Calculated properties

Formula  Symmetry  System  lab value  Method  Result
ZrIr2Li  P4/mmm, #123  on the lattice of ZrIr2Zn  -  PBEsol  resistivity times mean free path, ρλ (along c) 21.82 10⁻¹⁶ Ω m²
cubic potassium metatantalate  -  -1.2% uniaxial strain along [001]  unstrained KTaO3 (Pm-3m): smallest direct gap 4.35 eV (single crystal, spectroscopic ellipsometry)  HSE06  calculated smallest direct gap 4.225 eV